Calculated properties

AlRh2Zn (P4/mmm) by vdW-DF2 (remark: without LO-TO splitting) -> top zone-centre optical mode 300 cm-1
Co2N (Pnnm), ε_biax = +0.8% in the (001) plane by GGA-PBEsol -> D(E) averaged from about 0.2 eV below to about 0.2 eV above EF 0.877 states/eV per atom, total energy per atom referenced to zero strain 1.393 meV per atom, direction-averaged in-plane stress σip (positive for tension) 3.145 GPa
As2BrClHg3 (P1) by optB88-vdW -> atomic volume 30 A^3/atom
B2 NiMn (Pm-3m), -1.6% uniaxial strain along [110] by GGA-PBEsol -> atomic volume 12 A^3/atom [expt.: unstrained NiMn (Pm-3m): volume = 13.23 Å³/atom (diffraction)]